Computed values

When Cd2TeSe (P-4m2) is calculated with r2SCAN+rVV10, the shortest Cd–Se distance is 2.67 Å and the shortest Cd–Te distance is 2.80 Å.
We ran r2SCAN meta-GGA on ditungsten boride (I4/mcm, tetragonal) and found that its E_form is -0.27 eV/atom. In experiments on it, the formation enthalpy is -65.3 kJ/mol (tetragonal C16 CuAl2-type, 298 K).
When hole-type charge carriers in AgSeF₅ (Cc, monoclinic) is calculated with r2SCAN + spin-orbit coupling (remark: The holes are so heavy that they may hop rather than move in bands, which the calculation assumes), the S at carrier concentration 1e+18 cm⁻³ and T = 300 K is 799 μV K⁻¹, the S at carrier concentration 1e+19 cm⁻³ and T = 300 K is 601 μV K⁻¹, the S at carrier concentration 1e+20 cm⁻³ and T = 300 K is 402 μV K⁻¹ and the S at carrier concentration 1e+21 cm⁻³ and T = 300 K is 199 μV K⁻¹.
We ran r2SCAN + spin-orbit coupling on YAg₃S₃ (R3̄, rhombohedral) and found that its undoped thermopower S at 900 K with relaxation time inversely proportional to the DOS is -851 μV K⁻¹.
We ran r2SCAN meta-GGA on YBiO₃ (C2/c, monoclinic) (at 300 K) and found that its phonon frequency below which 50% of the heat is carried is 47 cm-1 and its phonon frequency below which 90% of the heat is carried is 202 cm-1.
When MgPTe₃ (C2/m, monoclinic) (at 600 K) is calculated with r2SCAN+rVV10, the cubic anharmonic force as a percentage of the harmonic force at classical thermal displacements is 27, the percentage share of four-phonon interactions in the scattering of heat-conducting phonons is 18 and the 100 × κC/(κP + κC) is 10.
We ran HSE06 + spin-orbit coupling on CB electrons in Na₂Sb₂(C₂O₄)F₆ (C2/c, monoclinic) (remark: The electrons are so heavy that they may hop rather than move in bands, which the calculation assumes) and found that its S at carrier concentration 1e+18 cm⁻³ and T = 600 K is -769 μV K⁻¹, its S at carrier concentration 1e+19 cm⁻³ and T = 600 K is -571 μV K⁻¹, its S at carrier concentration 1e+20 cm⁻³ and T = 600 K is -372 μV K⁻¹ and its S at carrier concentration 1e+21 cm⁻³ and T = 600 K is -172 μV K⁻¹.
We ran r2SCAN+rVV10 on HgInPSe (R3m, rhombohedral) (at 300 K) and found that its median free path ℓ of the phonons that carry heat is 13 nm, its median heat-carrier speed is 1.7 km s⁻¹ and its median τph (heat carriers) is 6.9 ps.
When Ba₃Hf₂O₇ (I4/mmm, tetragonal) is calculated with r2SCAN meta-GGA, the frequency ω of the strongest infrared-active mode is 267 cm-1, the integrated IR intensity (strongest peak) is 2782 km/mol, the total infrared absorption intensity is 12533 km/mol and the wavenumber of the highest-lying longitudinal polar phonon is 685 cm-1.
We ran r2SCAN and r2SCAN+rVV10 on CaPO₃F·2H₂O (P1̄, triclinic) and found that its optical dielectric constant is 2.36, its ionic contribution to the dielectric constant is 3.31, its index of refraction is 1.54, its refractive index anisotropy (Δn) is 0.044, its normal-incidence reflectance below the band gap is 0.045 and its optical polarizability is 8.84 Å³ per formula unit.
We ran HSE06 + spin-orbit coupling on CB electrons in iridium(III) bromide (C2/m, monoclinic) and found that its S at carrier concentration 1e+18 cm⁻³ and T = 300 K is -666 μV K⁻¹, its S at carrier concentration 1e+19 cm⁻³ and T = 300 K is -469 μV K⁻¹, its S at carrier concentration 1e+20 cm⁻³ and T = 300 K is -280 μV K⁻¹ and its S at carrier concentration 1e+21 cm⁻³ and T = 300 K is -125 μV K⁻¹.
When tin(IV) pyrophosphate (P2₁/c, monoclinic) (at 300 K) is calculated with r2SCAN meta-GGA, the median free path ℓ of the phonons that carry heat is 7.6 nm, the median heat-carrier speed is 2.6 km s⁻¹ and the median τph (heat carriers) is 3.1 ps.
We ran r2SCAN meta-GGA on alpha-cristobalite beryllium fluoride (P4₁2₁2, tetragonal) and found that its mean on-site interatomic force constant (IFC) for Be is 303 N/m and its mean on-site interatomic force constant (IFC) for F is 190 N/m.
When Na3MoO4Cl (P4/nmm) is calculated with r2SCAN meta-GGA, the volume is 16.4 Å^3/atom. Experiment gives it a volume of 16.66 Å³/atom (296 K, diffraction).
We ran r2SCAN + spin-orbit coupling on CB electrons in lithium magnesium nitride (Pnma, orthorhombic) and found that its S at carrier concentration 1e+18 cm⁻³ and T = 300 K is -469 μV K⁻¹, its S at carrier concentration 1e+19 cm⁻³ and T = 300 K is -279 μV K⁻¹, its S at carrier concentration 1e+20 cm⁻³ and T = 300 K is -118 μV K⁻¹ and its S at carrier concentration 1e+21 cm⁻³ and T = 300 K is -30 μV K⁻¹.
We ran r2SCAN+rVV10 on BaZnMnTe₃ (Cmcm, orthorhombic) and found that its mean on-site interatomic force constant (IFC) for Ba is 52 N/m, its mean on-site interatomic force constant (IFC) for Zn is 80 N/m, its mean on-site interatomic force constant (IFC) for Mn is 39 N/m and its mean on-site interatomic force constant (IFC) for Te is 78 N/m.